Simulation summary

crystal, symmetry, case, theory, cell volume per atom [Å^3/atom], expt.
W₄VGe₃, I4/mcm, -, PET-OMAD-S (machine-learned potential), 14.6, -
In₂CoYb, Cmcm, -, MACE-MPA-0 (machine-learned potential), 21.7, -
WNb₂HfC₃, R3m, -, r²SCAN, 12.5, -
CsCoCl3, P63/mmc, +1.5% biaxial strain in the (0001) plane, r²SCAN, 27.9, unstrained CsCoCl3 (P63/mmc): volume 27.09 Å³/atom (diffraction)
ScSrS₂, R3̄m, -, PET-OMat-S (machine-learned potential), 22.0, -
SnIn₂Cu₄Ca, R3̄m, -, PET-OMat-S (machine-learned potential), 19.8, -
AlB2-type tungsten diboride, P6/mmm, -, PET-OMat-S (machine-learned potential), 8.9, volume 8.03 Å³/atom (diffraction)
TiHfMgO₅, Cmc2₁, +2.4% biaxial strain in the (001) plane, MACE-MPA-0 (machine-learned potential), 13.1, -
double perovskite RuLuBa₂O₆, -, started as Fm-3m, SOGGA, 13.9, volume 14.15 Å³/atom (diffraction)
α-ditantalum carbide, -, +1.5% biaxial strain in the (11-20) plane, PET-OMat-S (machine-learned potential), 14.2, "unstrained Ta2C (P-3m1): volume 13.77 Å³/atom (293 K, diffraction)"
Zr2Ir3CuSi4, P-4m2, +1% biaxial strain in the (001) plane, MACE-MPA-0 (machine-learned potential), 16.0, -
Ga₂B₂As₃Sb, P3m1, -, GGA-PBEsol, 19.0, -
GaBiTa2O8, Cm, -, GGA-PBEsol, 12.6, -
Al₅Cu₃Pt₂, P4/mmm, -, MACE-MPA-0 (machine-learned potential), 13.8, -
In2Al5P3As4, R3m, at 4 GPa, MACE-MPA-0+D3(BJ) (machine-learned potential), 22.1, -
Be2SnPbAs4, I-4, at 4 GPa, GGA-PBEsol, 21.2, -